Calculated properties

compound, symmetry, method, remark, result, experiment
Ba2CuPuO6, I4/m, r2SCAN, -, calculated least direct gap 0.98 eV; calculated band gap with spin-orbit coupling 0.84 eV, -
SrCaMn2O6, I-42m, HSE06, -, calculated least direct gap 2.13 eV, -
strontium hexaferrite (SrFe12O19), -, HSE06, -, calculated least direct gap 3.04 eV, smallest direct gap 1.7 eV
fergusonite ErNbO4, -, GW (G0W0 from r2SCAN), 4f levels left out, calculated least direct gap 5.92 eV; quasiparticle weight at valence top 0.77; quasiparticle weight at conduction bottom 0.80, -
C34H44, P-1, HSE06, -, calculated least direct gap 2.08 eV; calculated band gap with spin-orbit coupling 2.08 eV, -
Cs2CeAcS4, P2/m, HSE06, -, calculated least direct gap 3.06 eV, -
Ga2SbTe4, P4/nnc, HSE06, -, calculated least direct gap 1.39 eV; calculated band gap with spin-orbit coupling 1.22 eV; calculated least direct gap with spin-orbit coupling 1.25 eV, -
monoclinic Sm2SiO4Te, -, HSE06, 4f levels left out, calculated least direct gap 2.51 eV; calculated band gap with spin-orbit coupling 2.37 eV; calculated least direct gap with spin-orbit coupling 2.37 eV, -
KBa2PaS5, Immm, HSE06, -, calculated least direct gap 2.62 eV; calculated band gap with spin-orbit coupling 2.40 eV; calculated least direct gap with spin-orbit coupling 2.49 eV, -
Sr2CrO4, Pnma, HSE06, -, calculated least direct gap 3.08 eV, "Sr2CrO4 (I4/mmm): band gap 0.3 eV (film, in-plane optical conductivity)"
LaBi3Cr4O12, Pm, HSE06, -, calculated least direct gap 3.76 eV; calculated band gap with spin-orbit coupling 3.25 eV, -
SiS2, Pna2_1, HSE06, -, calculated least direct gap 4.31 eV; calculated band gap with spin-orbit coupling 4.17 eV, -
ZnAl2(SeO3)4, Pc, r2SCAN, -, calculated least direct gap 4.45 eV, -
TlCuZrS3, Cmcm, HSE06, -, calculated least direct gap 1.57 eV; calculated band gap with spin-orbit coupling 1.54 eV; calculated least direct gap with spin-orbit coupling 1.56 eV, -
C10H6N4O5Zn, P-1, HSE06, -, calculated least direct gap 2.63 eV; calculated band gap with spin-orbit coupling 2.63 eV, -
C12H11NO3, P-1, HSE06, -, calculated least direct gap 3.66 eV; calculated band gap with spin-orbit coupling 3.66 eV, -